tetragonal Ta2O5 (#139)
functional: DFT (LDA)
formation energy per atom: -3.04 eV atom⁻¹
observed: Ta2O5 (phase not stated): formation enthalpy -2047 kJ/mol (298 K)

Sn3NbS8, atomically thin sheet, biaxially strained in plane by +1%
functional: revPBE
computed band gap Eg: 0.00 eV

VTe2, sheet
functional: DFT (LDA)
remark: doubtful
mean density of states in a window of roughly ±0.2 eV centred on EF: 0.902 states/eV per atom
spin polarization around the Fermi energy: -10.39 %

BiMnSbTe4, atomically thin sheet, biaxially strained in plane by +1.2%
functional: hybrid DFT (HSE06)
net magnetic moment μ: 0.71 μB/atom

HfS2, atomically thin sheet, biaxially strained in plane by -1.5%
functional: DFT (r2SCAN)
mean distance to the closest neighbouring atom: 2.535 Å
thickness excluding van der Waals radii: 2.918 Å
shortest Hf nearest-neighbour distance: 2.535 Å
longest Hf bond length in the first coordination shell: 2.535 Å

rhombohedral HfSrP2 (#166), pressure: 1 GPa
functional: DFT (PBEsol)
atomic volume: 21.6 A^3/atom

hexagonal AlGaIn2O6 (#187), -0.75% isotropic strain within the (0001) plane
functional: DFT (PBE)
atomic volume: 11.5 A^3/atom

cubic MoV4Ta (#216)
functional: DFT (r2SCAN)
remark: doubtful
mean density of states in a window of roughly ±0.2 eV centred on EF: 0.360 states/eV per atom

Ni (Fm-3m)
functional: DFT (PBE)
elastic constant C12: 157.5 GPa
elastic constant C44: 129.2 GPa
largest atomic spin magnetic moment: 0.657 μ_B
polycrystalline Poisson's ratio ν (Hill average): 0.295
polycrystalline P-wave velocity: 5.972 km/s
polycrystalline transverse sound velocity: 3.221 km/s
observed: C12 154.9 GPa (single crystal, 300 K), C44 124.7 GPa (cubic, single crystal, 298 K), ordered moment 0.62 μB (for Ni, neutron scattering), Poisson's ratio 0.31 (polycrystal, 295 K), longitudinal speed of sound 5814 m/s, or 5.814 km/s (293 K, unmagnetized, hard), transverse speed of sound 3 km/s (isotropic)

tetragonal CoMnNa2As2 (#115), +0.8% isotropic strain within the (110) plane
functional: MACE-MPA-0 (machine-learned potential)
E(ε) − E(0): 0.483 meV atom⁻¹
half-trace of the in-plane stress tensor (compression negative): 0.495 GPa

TaNbC (P-3m1)
functional: PET-OMat-S (machine-learned potential)
bulk modulus K: 220 GPa

hexagonal Al7Co (#187)
functional: PET-OMat-S (machine-learned potential)
remark: without LO-TO splitting
highest-frequency Γ mode without LO–TO splitting: 349 cm⁻¹

hexagonal MoNbSe2Te2 (#187)
functional: PBE+rVV10L
mean density of states in a window of roughly ±0.2 eV centred on EF: 0.786 states/eV per atom

tetragonal ZnMgS2 (#115)
functional: SevenNet-0 (machine-learned potential)
remark: without LO-TO splitting
highest-frequency Γ mode without LO–TO splitting: 313 cm⁻¹

TlLi3H8N4 (I-4)
functional: PET-MAD-S 1.6 (machine-learned potential)
formation energy per atom: -0.39 eV atom⁻¹

tetragonal VTiCa2O6 (#123)
functional: SevenNet-l3i5 (machine-learned potential)
remark: without LO-TO splitting
highest-frequency Γ mode without LO–TO splitting: 673 cm⁻¹

orthorhombic AlBNP (#25)
functional: DFT (LDA)
remark: doubtful: it includes the strain energy of another functional's geometry
formation energy per atom: 0.16 eV atom⁻¹

hexagonal ZnTe (#186)
functional: DFT (PBE)
remark: doubtful
average ε∞: 8.790
observed: ZnTe (zincblende, F-43m): electronic permittivity 7.3

rhombohedral MgGaAlS4 (#160)
functional: DFT (r2SCAN)
atomic volume: 20.4 A^3/atom

rhombohedral ZnMgGe2O6 (#146)
functional: r2SCAN+rVV10
atomic volume: 9.7 A^3/atom

trigonal Al4TeSeS2 (#156), ordering with P3m1 symmetry, 0% of pairs unlike
functional: PBE+D3(BJ)
formation energy per atom: -0.64 eV atom⁻¹

trigonal TaWSTe3 (#156), pressure: 2 GPa
functional: LDA+SOC
mean density of states in a window of roughly ±0.2 eV centred on EF: 0.602 states/eV per atom

HgMgSe2 (P3m1), P3m1 order with 25% unlike pairs
functional: RPBE
remark: doubtful: it includes the strain energy of another functional's geometry
formation energy per atom: -0.60 eV atom⁻¹

monoclinic Ni3Co4Fe7 (#6)
functional: DFT (PBE)
net magnetic moment μ: 1.87 μB/atom

Au2Cu2InAl (P-6m2)
functional: DFT (PBE)
total density of states (TDOS) at EF: 0.198 states/eV per atom

trigonal VTiHfN3 (#164), ordering with P-3m1 symmetry, 33% of pairs unlike
functional: WC
mean density of states in a window of roughly ±0.4 eV centred on EF: 0.537 states/eV per atom

rhombohedral WHfCu2O6 (#148)
functional: DFT (PBEsol)
computed band gap Eg: 0.53 eV

Bi2S3, sheet
functional: hybrid DFT (HSE06)
electron affinity χ: 4.23 eV

rhombohedral Fe2BiLaO6 (#146)
functional: MACE-MPA-0 (machine-learned potential)
lowest zone-center optical phonon frequency (negative if imaginary): 87.84 cm⁻¹

Ba4PbTi5O15 (P4/mmm), +2.25% biaxial strain in the (001) plane, other dimensions held
functional: DFT (PBE)
mean distance to the closest neighbouring atom: 2.192 Å
shortest Ba nearest-neighbour distance: 2.874 Å
longest Ba bond length in the first coordination shell: 2.900 Å

K2ClBr (P4/mmm)
functional: LAK
remark: doubtful: it includes the strain energy of another functional's geometry
relative energy vs. C2/m ordering: 6.118 meV atom⁻¹

orthorhombic MnSiN2 (#33)
functional: DFT (PBEsol)
computed band gap Eg: 1.33 eV
observed: band gap 3.5 eV (powder, diffuse reflectance)